| Formula | Symmetry | System | experimental value | Functional | Result |
|---|---|---|---|---|---|
| rhombohedral RhKF<sub>6</sub> | R-3, no. 148 | pressurized to 5 GPa | - | HSE06 | min. optical phonon freq. at Γ (imag. as negative) -442.6 cm^-1 |
| tetragonal YLaS<sub>2</sub> | P4/mmm, no. 123 | - | - | SOGGA11 | density of electronic states g(E) within roughly 0.2 eV on either side of the Fermi level 0.514 states/eV per atom; Fermi-surface average of v<sub>F</sub> 7.158 10⁵ m/s |
| rhombohedral GaNaO<sub>2</sub> | R-3m, no. 166 | (0001)-plane biaxial strain: +3% | unstrained GaNaO2 (Pna21): volume = 13.12 Å³/atom (diffraction) | r²SCAN+rVV10 | cell volume per atom 10.6 A^3/atom |
| orthorhombic ZnGe<sub>3</sub>O<sub>4</sub> | Pmm2, no. 25 | - | - | HSE06 | calculated smallest valence-to-conduction band gap at the same k-point 2.694 eV; direction-averaged hole mass m<sub>h</sub> (harmonic mean) 0.615 mₑ |
| trigonal SnSSe | P3m1, no. 156 | - | SnSSe (alloy, P-3m1): band gap = 1.59 eV (nanostructure, diffuse reflectance) | DD-RSH-CAM | calculated bandgap 1.56 eV |
| rhombohedral HgNa<sub>4</sub>Sb<sub>2</sub> | R-3m, no. 166 | - | - | AK13 | calculated smallest valence-to-conduction band gap at the same k-point 2.216 eV |
| hexagonal GaZnY | P6<sub>3</sub>mc, no. 186 | - | - | PBEsol | formation energy -0.64 eV atom⁻¹ |
| hafnium zirconium titanium sulfide (HfZrTiS6) | Cm, No. 8 | - | - | PET-OMAD-S+D3(BJ) (machine-learned potential) | B<sub>0</sub> 50 GPa |
| rhombohedral ordered KRbSe<sub>0.5</sub>Te<sub>0.5</sub> | R3m, no. 160 | - | - | r²SCAN | cell volume per atom 44.8 A^3/atom |
| SrAu2Al3 | P6/mmm | - | - | r²SCAN+rVV10 | density of electronic states g(E) within roughly 0.2 eV on either side of the Fermi level 0.318 states/eV per atom |
| Heusler GaFe<sub>2</sub>Cr | - | - | saturation moment per atom = 0.65 μB (L2_1) | PBEsol | net magnetization 0.25 μB per atom |
| orthorhombic ZnAgPdSc | Imm2, no. 44 | - | - | HSE06 | calculated bandgap 0.00 eV |
| trigonal ordered InP<sub>0.75</sub>As<sub>0.25</sub> | P3m1, no. 156 | - | - | PBEsol | min. optical phonon freq. at Γ (imag. as negative) 37.73 cm^-1 |
| tetragonal ordered W<sub>0.5</sub>Mo<sub>0.5</sub>Ru | P4/mmm, no. 123 | - | - | r²SCAN | elastic stiffness coefficient c<sub>13</sub> 262.1 GPa; elastic stiffness coefficient c<sub>33</sub> 422.8 GPa; elastic stiffness coefficient c<sub>44</sub> 151.4 GPa; isotropic Poisson ratio (VRH) 0.328; longitudinal wave velocity of the polycrystalline aggregate 5.896 km s⁻¹; aggregate shear-wave velocity V<sub>S</sub> 2.984 km s⁻¹ |
| Li3Ga | Fm-3m | -1.2% biaxial strain in the (110) plane | - | HSEsol | density of electronic states g(E) within roughly 0.2 eV on either side of the Fermi level 0.332 states/eV per atom; Fermi-surface average of v<sub>F</sub> 9.599 10⁵ m/s; total energy per atom referenced to zero strain 0.703 meV per atom; half-trace of the in-plane stress tensor (compression negative) -0.803 GPa |
| monoclinic PbCdAsSb | Cc, no. 9 | - | - | SevenNet-0 (machine-learned potential) | min. optical phonon freq. at Γ (imag. as negative) 32.25 cm^-1 |